Computed values

PET-MAD-S 1.6 (machine-learned potential) gives Cu₂BeSiS₄ (space group I4̄2m) (+2% biaxial strain in the (100) plane) an atomic volume of 16.8 Å3/atom. r²SCAN predicts that NbZrPb₂O₆ (space group R3m) has an atomic volume of 14.1 Å3/atom. r²SCAN+SOC predicts that AgCu2SbTe4 (space group I-42m) (at 2 GPa) has an atomic volume of 28.5 Å3/atom. HISS gives NiLaCa₂Sr (space group P4/mmm) an atomic volume of 37.4 Å3/atom. PBE0 gives Tl₄CdP₄S (space group R3m) an atomic volume of 26.9 Å3/atom. r²SCAN predicts that BNbO₄ (space group I4₁/amd) has an atomic volume of 8.9 Å3/atom. As measured, it has a volume of 8.81 Å³/atom (diffraction). EAM (force field) gives Ni₁₀PtFe (space group C2/m) an atomic volume of 11.0 Å3/atom. optB88-vdW predicts that GaGe₂SbSe₅ (space group P3m1) has an atomic volume of 25.9 Å3/atom. LDA gives Zn₂Mg₂S₃Se (space group P3m1) an atomic volume of 21.2 Å3/atom. HSEsol gives CdZn₂Pt₆Rh₃ (space group C2/m) an atomic volume of 14.3 Å3/atom. PBEsol predicts that ZnMg₄O₅ (space group R3̄m) (at 12 GPa) has an atomic volume of 8.8 Å3/atom. PET-OMat-S (machine-learned potential) gives MnCuScGe₂ (space group I4̄m2) an atomic volume of 16.2 Å3/atom. r²SCAN+SOC predicts that ε-FeSi-type NiSi has an atomic volume of 11.1 Å3/atom. In the lab, NiSi (Pnma) shows a volume of 12.10 Å³/atom (diffraction). LDA predicts that RhIrBaO₆ (space group P312) (+0.5% uniaxial strain along [0001]) has an atomic volume of 14.3 Å3/atom. r²SCAN gives Mg4ZnGa (space group P4/mmm) an atomic volume of 19.6 Å3/atom. LDA gives Ta3NbMo2C6 (space group P3m1) an atomic volume of 10.6 Å3/atom. HSE06 gives Co₂Pt₅Ni (space group I4/mmm) an atomic volume of 14.2 Å3/atom. MACE-MPA-0 (machine-learned potential) gives WSiC2 (space group Pmn21) an atomic volume of 11.5 Å3/atom. r²SCAN gives Be2Zn (space group Fd-3m) an atomic volume of 9.8 Å3/atom. PBEsol predicts that Mg₂SrP₂ (space group P3̄m1) has an atomic volume of 22.8 Å3/atom. vdW-DF2 predicts that fcc Ir (space group Fm-3m) (-0.8% biaxial strain in the (111) plane) has an atomic volume of 15.7 Å3/atom. Experimentally, unstrained Ir (Fm-3m) has a volume of 14.15 Å³/atom (diffraction). vdW-DF-C09 gives B₁₂SiC (space group R3m) an atomic volume of 8.1 Å3/atom. r²SCAN gives HfSrO₃ (space group R3̄c) an atomic volume of 13.7 Å3/atom. PBEsol gives AlBeSiPN₂ (space group Cc) an atomic volume of 11.3 Å3/atom.